{"compound": "iron orthosilicate olivine", "method": "vdW-DF2", "volume [Å³ per atom]": 12, "expt.": "volume 10.98 Å³/atom (diffraction)"}
{"compound": "LaCsP4O12", "space_group": "#4", "method": "revTPSS", "volume [Å³ per atom]": 17, "expt.": "volume 16.23 Å³/atom (293 K, diffraction)"}
{"compound": "zircon dysprosium vanadate", "method": "DFT (LDA)", "volume [Å³ per atom]": 13, "expt.": "volume 13.42 Å³/atom (diffraction)"}
{"compound": "FeB-type YNi", "space_group": "Pnma", "method": "DFT-HSE06", "volume [Å³ per atom]": 20, "expt.": "volume 20.34 Å³/atom (diffraction)"}
{"compound": "A15 IrNb3", "method": "r2SCAN+rVV10", "volume [Å³ per atom]": 17, "expt.": "volume 16.89 Å³/atom (diffraction)"}
{"compound": "Lu5Si3", "space_group": "#193", "method": "HSE06+D3", "volume [Å³ per atom]": 22, "expt.": "volume 22.35 Å³/atom (diffraction)"}
{"compound": "wurtzite-derived beryllium silicon nitride", "method": "r2SCANh", "volume [Å³ per atom]": 8, "expt.": "volume 8.36 Å³/atom (diffraction)"}
{"compound": "nickel orthovanadate", "space_group": "#64", "method": "revPBE", "volume [Å³ per atom]": 11, "expt.": "volume 10.65 Å³/atom (diffraction)"}
{"compound": "enargite-type copper thiophosphate", "method": "HSE06+D3", "volume [Å³ per atom]": 17, "expt.": "volume 17.52 Å³/atom (diffraction)"}
{"compound": "In2Eu3P4", "space_group": "#58", "method": "r2SCAN+rVV10", "volume [Å³ per atom]": 25, "expt.": "volume 25.59 Å³/atom (90 K, diffraction)"}
{"compound": "H3PO4", "space_group": "P21/c", "method": "DFT-PBEsol", "volume [Å³ per atom]": 10, "expt.": "volume 9.80 Å³/atom (293 K, diffraction)"}
{"compound": "sodium lutetium sulfide", "space_group": "#166", "method": "vdW-DF2", "volume [Å³ per atom]": 23, "expt.": "volume 21.69 Å³/atom (300 K, diffraction)"}
{"compound": "chalcopyrite cadmium tin arsenide", "method": "PBE+D3", "volume [Å³ per atom]": 28}
{"compound": "Ca5B3O9F", "space_group": "#8", "method": "PBE0", "volume [Å³ per atom]": 13, "expt.": "volume 12.59 Å³/atom (diffraction)"}
{"compound": "cubic niobium carbide", "method": "revPBE", "volume [Å³ per atom]": 11, "expt.": "volume 11.16 Å³/atom (diffraction)"}
{"compound": "antimony pentoxide", "space_group": "#15", "method": "SCAN", "volume [Å³ per atom]": 12, "expt.": "volume 11.37 Å³/atom (diffraction)"}
{"compound": "MAX-phase chromium aluminum carbide", "method": "r2SCAN+D3", "volume [Å³ per atom]": 11}
{"compound": "thorium(IV) nitride", "space_group": "#166", "method": "HSEsol", "volume [Å³ per atom]": 16, "expt.": "volume 16.96 Å³/atom (diffraction)"}
{"compound": "V2CuS4", "space_group": "#227", "method": "MS2", "volume [Å³ per atom]": 17}
{"compound": "chromium(II) chloride", "space_group": "#58", "method": "DFT-r2SCAN", "volume [Å³ per atom]": 23, "expt.": "volume 22.88 Å³/atom (diffraction)"}
{"compound": "lithium azide", "space_group": "#12", "method": "B3LYP", "volume [Å³ per atom]": 11}
{"compound": "scheelite-type lead tungstate", "space_group": "#88", "method": "BLYP", "volume [Å³ per atom]": 16, "expt.": "volume 15.28 Å³/atom (diffraction)"}
{"compound": "thulium nickel borocarbide", "space_group": "#139", "method": "vdW-DF2", "volume [Å³ per atom]": 11}
{"compound": "rock-salt ytterbium monosulfide", "method": "HSE06+D3", "volume [Å³ per atom]": 22, "expt.": "volume 22.87 Å³/atom (diffraction)"}
{"compound": "lithium metasilicate", "space_group": "#36", "method": "rVV10", "volume [Å³ per atom]": 10, "expt.": "volume 9.83 Å³/atom (298 K, diffraction)"}
{"compound": "ErPO4", "space_group": "I41/amd", "method": "HSEsol", "volume [Å³ per atom]": 11, "expt.": "volume 11.73 Å³/atom (diffraction)"}
{"compound": "dicobalt silicide", "space_group": "#62", "method": "optB88-vdW", "volume [Å³ per atom]": 11, "expt.": "volume 10.89 Å³/atom (diffraction)"}
{"compound": "CoP", "space_group": "Pnma", "method": "r2SCANh", "volume [Å³ per atom]": 11, "expt.": "volume 11.66 Å³/atom (diffraction)"}
{"compound": "mullite-type Ga4Bi2O9", "method": "r2SCAN+D3", "volume [Å³ per atom]": 13, "expt.": "volume 13.00 Å³/atom (diffraction)"}
{"compound": "Cs2CdGe3S8", "space_group": "P212121", "method": "r2SCAN-L", "volume [Å³ per atom]": 29, "expt.": "volume 28.32 Å³/atom (293 K, diffraction)"}
{"compound": "L21 GaFeCo2", "method": "RPBE", "volume [Å³ per atom]": 12, "expt.": "volume 11.80 Å³/atom (diffraction)"}
{"compound": "SnCdNa2S4", "space_group": "#5", "method": "DFT (LDA)", "volume [Å³ per atom]": 25}